Calculated properties

Ge2Sb2Te5 [P-1], (100) surface, 10.2 Å film
functional: LAK
remark: doubtful: it includes the strain energy of another functional's geometry
surface energy: 0.04 J/m2

SrCaRu2O6 [Amm2], neutral missing O atom (site 4 of 4), 30-atom supercell, referenced to the pure elements
functional: MACE-MPA-0 (machine-learned potential)
formation energy: 3.64 eV

(001) CrB-type calcium monosilicide surface [Cmcm], 3.9-Å-thick slab
functional: r2SCAN
remark: doubtful: it includes the strain energy of another functional's geometry
surface energy: 0.91 J/m2

(101) theta-Al2Cu surface, 5.6-Å-thick slab
functional: WC
calculated band gap: 0.00 eV
observed: bulk Al2Cu (Al2Cu type, I4/mcm): band gap 0 eV (a metal, no gap)

TlBS3 [P21/c], Tl-site Si, doped with 25% silicon
functional: r2SCAN
net spin moment of the cell: 1.001 μB
largest spin moment on one atom: 0.235 μB

Chevrel-phase Mo6SnS8, S-site Cl (3-fold site), substituted fraction x = 1/16
functional: PBE
substitution energy: -0.23 eV

Hf4C3N [Pm-3m], neutral missing Hf atom (next to 4 C and 2 N), supercell of 32 atoms
functional: PBE
density of states within about 0.4 eV of the Fermi level: 0.180 states/eV per atom

ZrSn3S8 [C2/m]
functional: r2SCAN+D3(BJ)
lattice constant a: 13.38 Å
lattice constant b: 3.658 Å
lattice constant c: 12.74 Å
density: 4.228 g/cm³
mean distance to the nearest neighbour: 2.561 Å
β of the conventional cell: 117.6 °

(111) NaTl-type LiCd surface [Fd-3m], 7.6-Å-thick slab
functional: BLYP
density of states within about 0.2 eV of the Fermi level: 0.436 states/eV per atom

rock-salt tin antimonide [Fm-3m], Sb-site Ga, substituted fraction x = 1/16
functional: revPBE
remark: doubtful: it includes the strain energy of another functional's geometry
substitution energy: 0.38 eV

CsCl-type ruthenium monoaluminide
functional: LDA
density of states within about 0.4 eV of the Fermi level: 0.710 states/eV per atom

molybdenum(IV) telluride (MoTe2) [P21/m]
functional: PET-MAD-S 1.6 (machine-learned potential)
remark: doubtful: it includes the strain energy of another functional's geometry
formation energy: -0.29 eV/atom
observed: formation enthalpy -84 kJ/mol (powder, 298.15 K, quoted from O'Hare and Hope)

ScGa3Al2N6 [P3m1]
functional: PBE
elastic constant C13: 92.63 GPa
elastic constant C33: 322.6 GPa
elastic constant C44: 64.98 GPa
Poisson's ratio (Hill average): 0.283

(100) PtNiSi2 surface [Pmn21], 3.5-Å-thick slab
functional: PBEsol
mean distance to the nearest neighbour: 2.242 Å
distance between the film's outermost nuclei: 1.805 Å
shortest distance between two atoms: 2.197 Å

WMoAl10 [P312], neutral missing Al atom (site 5 of 5), supercell of 36 atoms
functional: LDA
density of states within about 0.4 eV of the Fermi level: 0.283 states/eV per atom

(110) zinc-blende gallium(III) nitride surface, 8.0-Å-thick slab
functional: HSE06@PBE
electron affinity: 4.06 eV
observed: GaN (P63mc): electron affinity 4.1 eV (n-type)